At the DFT-r2SCAN level, Y2CdP2Br2 (R3m) (+1.5% biaxial strain in the (0001) plane) shows a cell parameter a of 8.370 Å, a unit-cell parameter c of 20.73 Å, a ρ$_{calc}$ of 4.056 g cm⁻³, a mean nearest-neighbour distance of 2.690 Å, a d$_{min}$(P–first shell) of 2.408 Å and a largest P–ligand distance in the first coordination shell of 2.717 Å.

At the DFT-PBE level, Pt2GeSi (Pmn21) (-0.5% biaxial strain in the (010) plane) shows a cell parameter a of 3.634 Å, a lattice parameter b of 5.832 Å, a unit-cell parameter c of 6.062 Å, a ρ$_{calc}$ of 12.69 g cm⁻³, a mean nearest-neighbour distance of 2.486 Å and a d$_{min}$(Ge–first shell) of 2.527 Å.

At the PBE+D3(BJ) level, Ga$_4$TeSe$_3$ (P3m1) (pressurized to 4 GPa) shows a cell parameter a of 3.770 Å, a unit-cell parameter c of 30.60 Å, a ρ$_{calc}$ of 5.673 g cm⁻³, a mean nearest-neighbour distance of 2.451 Å, a d$_{min}$(Se–first shell) of 2.463 Å and a largest Se–ligand distance in the first coordination shell of 2.470 Å.

According to DFT-PBEsol, Nb$_3$P (I$\bar{4}$2m) (pressurized to 10 GPa) has a cell parameter a of 10.03 Å, a unit-cell parameter c of 4.899 Å, a ρ$_{calc}$ of 8.351 g cm⁻³, a mean nearest-neighbour distance of 2.526 Å, a d$_{min}$(P–first shell) of 2.515 Å and a largest P–ligand distance in the first coordination shell of 2.544 Å. In the lab, Nb3P (P42/n) at ambient pressure shows a density of 7.875 g/cm³ (X-ray).

According to DFT-PBE, 2H-Ag (under biaxial strain of -0.75% in the (0001) plane) has a cell parameter a of 2.911 Å, a unit-cell parameter c of 4.835 Å, a ρ$_{calc}$ of 10.09 g cm⁻³, a mean nearest-neighbour distance of 2.911 Å, a d$_{min}$(Ag–first shell) of 2.911 Å and a largest Ag–ligand distance in the first coordination shell of 2.944 Å. Experiment gives unstrained Ag (P63/mmc) a = 2.93, c = 4.79 Å (diffraction). Experiment gives unstrained Ag (cubic close-packed, Fm-3m) a density of 10.5 g/cm³.

At the DFT-PBEsol level, TiNbGeSi3 (C2) (+1% uniaxial strain along [100]) shows a cell parameter a of 4.873 Å, a lattice parameter b of 8.325 Å, a unit-cell parameter c of 4.948 Å, a ρ$_{calc}$ of 5.652 g cm⁻³, a mean nearest-neighbour distance of 2.558 Å and a d$_{min}$(Si–first shell) of 2.542 Å.

At the DFT-PBEsol level, ScIn$_3$Ga$_2$N$_6$ (Cm) shows a cell parameter a of 12.51 Å, a lattice parameter b of 3.400 Å, a unit-cell parameter c of 8.093 Å, a ρ$_{calc}$ of 6.129 g cm⁻³, a mean nearest-neighbour distance of 2.020 Å and a conventional unit cell angle β of 105.2 degrees.

At the DFT-PBE level, Al2B2N3Sb (Amm2) (at 4 GPa) shows a cell parameter a of 2.908 Å, a lattice parameter b of 7.617 Å, a unit-cell parameter c of 9.966 Å, a ρ$_{calc}$ of 3.601 g cm⁻³, a mean nearest-neighbour distance of 1.655 Å and a d$_{min}$(Sb–first shell) of 2.421 Å.